{"compound": "AlGePd2", "space_group": "No. 21", "system": "in the unit cell of Pd2GeSi", "method": "LAK", "calculated band gap Eg [eV]": 0.00}
{"compound": "Se2Ta", "system": "ultrathin sheet, uniaxially strained by -3% along a shortest lattice vector", "method": "WC", "calculated band gap Eg [eV]": 0.00}
{"compound": "ordered Al0.5Ga0.5BN2", "space_group": "No. 38", "system": "under uniaxial strain of +2% in the [001] direction", "method": "LDA", "calculated band gap Eg [eV]": 2.90}
{"compound": "pyrite-type PdSe2", "expt.": "PdSe2 (layered pentagonal, Pbca): band gap = 0.49 eV (300 K, photoconductor spectral response)", "method": "AM05", "calculated band gap Eg [eV]": 0.00}